Benchmark for CoO2 (Cm)

### Volume
| source | value | notes |
|---|---|---|
| r2SCAN+U+rVV10 | 9.86 Å³/atom | calculated |
| expt. | 10.12 Å³/atom | diffraction |